HSEsol gives trigonal HfTiO4 (hafnium titanate) in #164 (fixed HfSiO4 cell) a calculated smallest valence-to-conduction band gap at the same k-point of 5.816 eV. DFT-LDA gives rhombohedral Pb2TeS in #166 a calculated smallest valence-to-conduction band gap at the same k-point of 0.555 eV. rSCAN predicts that rutile germanium dioxide in #136 has a calculated smallest valence-to-conduction band gap at the same k-point of 1.733 eV. In experiments on it, the optical gap is 5.35 eV (rutile, direct-allowed transition). hybrid DFT (HSE06) gives Zn2STe in P3m1 a calculated smallest valence-to-conduction band gap at the same k-point of 1.254 eV. hybrid DFT (HSE06) predicts that α-bismuth ferrite has a calculated smallest valence-to-conduction band gap at the same k-point of 3.311 eV and a largest local spin magnetic moment μ_spin of 3.914 μB. When BiFeO3 (R3c) is measured, the ordered moment is 3.9 μB (for Fe, give or take 0.2, including the spin that spreads onto neighbouring oxygen, at 5 K, by inelastic neutron scattering, on a single crystal). DFT (PBEsol) gives Ga4Al3As6Sb in I-4m2 a calculated smallest valence-to-conduction band gap at the same k-point of 0.671 eV. HSE03 gives tetragonal BaPbTi2O6 in #123 a calculated smallest valence-to-conduction band gap at the same k-point of 2.504 eV. GW (G0W0 from PBEsol) gives calcite-type cadmium carbonate a calculated smallest valence-to-conduction band gap at the same k-point of 5.537 eV. GW (G0W0 from PBE) predicts that TaO2F in P4/mmm (-3.6% uniaxial strain along [001]) has a calculated smallest valence-to-conduction band gap at the same k-point of 4.192 eV. As measured, unstrained TaO2F (Pm-3m) has an optical gap of 4.1 eV (powder, diffuse reflectance). DFT (PBE) predicts that monoclinic GeSi5N8 in #6 (uniaxially strained by -0.75% along [001]) has a calculated smallest valence-to-conduction band gap at the same k-point of 4.121 eV. DFT-LDA predicts that hexagonal NaSrP in #189 (-1% (0001) biaxial strain) has a calculated smallest valence-to-conduction band gap at the same k-point of 1.149 eV. HSE06@PBE gives orthorhombic NaRb3H4 in #47 (uniaxial ε_[010] = +1%, ε⊥ = 0) a calculated smallest valence-to-conduction band gap at the same k-point of 3.339 eV.